Computed values

In₃PAs₂ (P3m1) | WC | V/N: 27.1 Å³ per atom
cubic perovskite LaTiO₃ | MACE-MPA-0 (machine-learned potential) | V/N: 12.4 Å³ per atom [experimental value: volume 12.05 Å³/atom (diffraction)]
ordered W₀.₅Mo₀.₅N (P3m1) | DFT (r2SCAN) | V/N: 11.7 Å³ per atom
GeSi2O6 (C2), -1.6% uniaxial strain along [001] | rigid-ion Morse (force field) | V/N: 13.6 Å³ per atom